First-principles data

intermetallic Mg4Pd3Cd in R-3m by rMS-RPBEl => density of states within about 0.2 eV of the Fermi level 0.357 states/eV per atom
intermetallic Sc2TiCu in P4/mmm, -1.5% uniaxial deformation along [001], cell otherwise fixed by vdW-DF3-opt2 => density of states within about 0.2 eV of the Fermi level 1.109 states/eV per atom, mean Fermi velocity 2.537 10⁵ m/s, energy relative to the unstrained cell 1.701 meV/atom, uniaxial stress, positive in tension -1.718 GPa
SnGeSc4Te8 in R3m by PBEsol => hole mass (harmonic mean over directions) 0.561 m_e
SrYFe2O5 in P4/mmm by PET-OMat-S (machine-learned potential) => volume 13 Å³/atom
sodium aluminum iron oxide (Na2AlFeO4) in P2/m by PBEsol => calculated band gap 0.3 eV
Rh2Al2Si in P-3m1 by HSE06 => elastic constant C33 301.4 GPa, elastic constant C44 93.89 GPa, Poisson's ratio (Hill average) 0.314, longitudinal speed of sound in a polycrystal 6.660 km/s, transverse speed of sound in a polycrystal 3.466 km/s, elastic Debye temperature 472.0 K
α-CTa2 in P-3m1 by WC => calculated band gap 0.0 eV [measured: band gap 0 eV (a metal, no gap)]
CrAuTe4 in P2/m by PBEsol => magnetic moment 0.0 μB/atom
titanium tantalum cadmium carbide (Ti3TaCd2C2) in P3m1, in the unit cell of Ti3TaIn2C2 by PET-MAD-S 1.6 (machine-learned potential) => shear modulus (Hill average) 74.55 GPa, Young's modulus (Hill average) 187.6 GPa, elastic constant C11 232.3 GPa, elastic constant C12 67.02 GPa, elastic constant C13 80.69 GPa, elastic constant C33 243.5 GPa
calcium copper antimonide (CaCuSb) in P63/mmc by vdW-DF-cx => density of states within about 0.2 eV of the Fermi level 0.081 states/eV per atom
intermetallic TaNb4Ru5 in P2/m, uniaxial strain ∥ [001]: +2.4% by PBEsol => density of states within about 0.2 eV of the Fermi level 0.667 states/eV per atom, uniaxial stress, positive in tension 5.778 GPa
ZrCu2Sn in P63/mmc, -3.6% biaxial strain in the (0001) plane by SOGGA => density of states within about 0.2 eV of the Fermi level 0.189 states/eV per atom, energy relative to the unstrained cell 41.03 meV/atom, mean in-plane stress, positive in tension -11.40 GPa
manganese palladium arsenide (MnPd5As) in P4/mmm, parallel spin configuration by rev-vdW-DF2 => volume 16 Å³/atom
aluminum antimonide (AlSb) in Cmcm by PBEsol (remark: without LO-TO splitting) => highest zone-center phonon 254 cm-1 [measured: AlSb (F-43m): highest zone-centre phonon 319 cm⁻¹ (infrared reststrahlen reflectivity)]
intermetallic Ir3CuZn4 in Cmcm by SevenNet-0 (machine-learned potential) => shear modulus (Hill average) 35.01 GPa, Young's modulus (Hill average) 98.79 GPa, highest zone-centre vibration of the computed cell 239.8 cm⁻¹, energy relative to the I4/mmm order -9.443 meV/atom, Poisson's ratio (Hill average) 0.411, longitudinal speed of sound in a polycrystal 4.148 km/s
CsKInBi in R3m by LAK => electron effective mass 0.56 m_e
intermetallic FeCo8 in I4/mmm, uniaxial strain ∥ [100]: -0.8% by MEAM (force field) => volume 11 Å³/atom
Sc4Rh8Zn2AlGa in I4/mmm by PET-OMat-S (machine-learned potential) => shear modulus (Hill average) 69.20 GPa, Young's modulus (Hill average) 180.2 GPa, elastic constant C11 239.2 GPa, elastic constant C12 108.8 GPa, elastic constant C13 108.4 GPa, elastic constant C33 237.7 GPa
intermetallic Sr2PdAg in P4/mmm by MACE-MPA-0 (machine-learned potential) => elastic Debye temperature 176.3 K
magnesium zinc oxide (Mg2Zn5O7) in Imm2 by HSE06 => calculated smallest direct gap 2.986 eV
K3Na2AuO2Te in P-4m2, -1% biaxial strain in the (001) plane by HSE06 => volume 27 Å³/atom
rhodium palladium arsenide (RhPdAs) in P4/nmm by r²SCAN+rVV10 => density of states within about 0.2 eV of the Fermi level 0.145 states/eV per atom
SiCl4 in I-43m by r²SCAN+D3(BJ) => volume 32 Å³/atom
lead sulfide (Pb2S3) in P21/c by r2SCAN => lattice constant a 8.964 Å, lattice constant b 6.630 Å, lattice constant c 9.557 Å, density 6.536 g/cm³, mean distance to the nearest neighbour 2.663 Å, β of the conventional cell 114.0 °
manganese iron germanide (MnFeGe2) in Cmmm by PET-OMat-S (machine-learned potential) => energy relative to the P4/mmm order with 67% unlike pairs 1.955 meV/atom
iron cadmium silicide (Fe6CdSi) in R-3m by PBEsol => density of states within about 0.2 eV of the Fermi level 0.881 states/eV per atom, spin polarisation near the Fermi level -42.72 %, largest spin moment on one atom 2.367 μB
intermetallic Ta4Mo3 in C2/m by WC (remark: doubtful: it includes the strain energy of another functional's geometry) => formation energy -0.2 eV/atom
FeRuPt4Ni4 in P4mm by PBEsol => volume 13 Å³/atom
CuBiO2 in P63/mmc by r2SCAN => electron effective mass 0.42 m_e
silver aluminum oxide (AgAlO2) in Pna21 by r2SCAN => volume 13 Å³/atom [measured: volume 12.73 Å³/atom (diffraction)]
strontium platinum chloride (SrPtCl6) in R-3m by HSE06+D3 (remark: doubtful: it relaxed to a cell whose proportions differ from the given one's by over 8%) => calculated smallest direct gap 3.160 eV, hole mass (harmonic mean over directions) 2.350 m_e
Mn3IrRhS8 in Cm, at 4 GPa by HSE06 (remark: doubtful) => calculated band gap 0.4 eV